1. monoclinic In₂GaAlAs₄ (Pm, No. 6), +1% biaxial strain in the (001) plane: PBE cell length a 7.004 Å, length of lattice vector b 4.250 Å, length of lattice vector c 7.223 Å, D_calc 4.835 g/cm3, average nearest-neighbor distance ⟨dNN⟩ 2.549 Å, shortest Ga–neighbor distance in the first coordination shell 2.521 Å
2. InAg3O2 (Cmce): PBEsol longest Ag–X distance (X = first-shell neighbor) 2.062 Å
3. anatase titanium dioxide: PET-MAD-S 1.6 (machine-learned potential) wavenumber of the lowest-lying optical phonon at the Brillouin zone centre (negative if imaginary) 119.2 1/cm
4. MgMnSe2 (Cm): PBE maximum site-projected spin moment 4.347 μB
5. La5Pb3 (P63/mcm), -1.2% biaxial strain in the (0001) plane: PBE density of electronic states g(E) within roughly 0.4 eV on either side of the Fermi level 1.038 states/eV per atom, ΔE vs. the undeformed cell 3.149 meV atom⁻¹, average in-plane stress (tensile positive) -1.206 GPa
6. HfNbO4 (P-4m2), at 6 GPa: PBE average volume per atom 10.6 Å³ per atom
7. orthorhombic Si₃C₂Ge (Pmm2, No. 25), -0.8% biaxial strain in the (010) plane: PBEsol density of electronic states g(E) within roughly 0.4 eV on either side of the Fermi level 0.137 states/eV per atom
8. orthorhombic strontium zirconate (Pnma, No. 62): rigid-ion Morse (force field) average volume per atom 14.0 Å³ per atom [measured: volume = 13.79 Å³/atom (diffraction)]
9. trigonal LiCaGaAs₂ (P3m1, No. 156), -1.2% biaxial strain in the (0001) plane: PBEsol cell length a 4.108 Å, length of lattice vector c 6.995 Å, D_calc 4.330 g/cm3, average nearest-neighbor distance ⟨dNN⟩ 2.552 Å, shortest Ca–neighbor distance in the first coordination shell 2.859 Å, longest Ca–X distance (X = first-shell neighbor) 3.338 Å
10. bcc titanium: LDA (remark: doubtful: the cell is unstable against strain in DFT) C11 107.8 GPa, C12 125.3 GPa, C44 32.73 GPa
11. monoclinic Cd₃In₂GeO₈ (Cm, No. 8): PBEsol (remark: doubtful: the gap is so narrow that the bands may be inverted) electron effective mass m* 0.14 m₀
12. CoPt2NiSi4 (Pm), -2% biaxial strain in the (010) plane: rev-vdW-DF2 average volume per atom 13.4 Å³ per atom
13. hexagonal Ca₂SSe (P-6m2, No. 187): PBE+D3(BJ) theoretical smallest direct gap 2.883 eV
14. monoclinic Na₃BN₂ (P2₁/c, No. 14), -0.8% biaxial strain in the (100) plane: rev-vdW-DF2 directionally averaged hole effective mass (harmonic mean) 2.992 m₀
15. GeSn7 (P-43m), +1.6% uniaxial strain along [110], other dimensions held: r²SCAN average nearest-neighbor distance ⟨dNN⟩ 2.763 Å, shortest Ge–neighbor distance in the first coordination shell 2.713 Å, longest Ge–X distance (X = first-shell neighbor) 2.725 Å
16. rhombohedral Cd₄SSeTe₂ (R3m, No. 160): PBEsol theoretical bandgap energy 0.00 eV
17. PtCoGe2 (Pmc21): PBE density of electronic states g(E) within roughly 0.2 eV on either side of the Fermi level 0.276 states/eV per atom
18. rhombohedral FeMg₃S₈ (R-3, No. 148), -3% biaxial strain in the (11-20) plane: PBEsol ΔE vs. the undeformed cell 16.83 meV atom⁻¹, average in-plane stress (tensile positive) -5.433 GPa
19. trigonal PbSi₁₁ (P3m1, No. 156): PBEsol D_calc 3.357 g/cm3, average nearest-neighbor distance ⟨dNN⟩ 2.369 Å, cell length a 3.902 Å, length of lattice vector c 19.36 Å, ⟨d⟩ from the Pb site to its 4 NNs 2.586 Å
20. orthorhombic HfZrSe₄ (Pmmn, No. 59): PBE ΔHf -1.06 eV/atom
21. monoclinic Mg₂CdZnSe₄ (Pm, No. 6): MACE-MPA-0 (machine-learned potential) average volume per atom 27.1 Å³ per atom
22. InCl3, sheet: BLYP (remark: without LO-TO splitting) highest-frequency Γ mode without LO–TO splitting 271 1/cm
23. trigonal CsVMo₂O₈ (P-3m1, No. 164): LDA total magnetic moment per atom 0.17 μB/atom
24. tetragonal Mn₆InGaN₂ (P4/mmm, No. 123), -1.5% biaxial strain in the (001) plane: PBEsol cell length a 3.715 Å, length of lattice vector c 7.714 Å, D_calc 8.457 g/cm3, average nearest-neighbor distance ⟨dNN⟩ 2.023 Å, shortest Mn–neighbor distance in the first coordination shell 1.861 Å, longest Mn–X distance (X = first-shell neighbor) 1.945 Å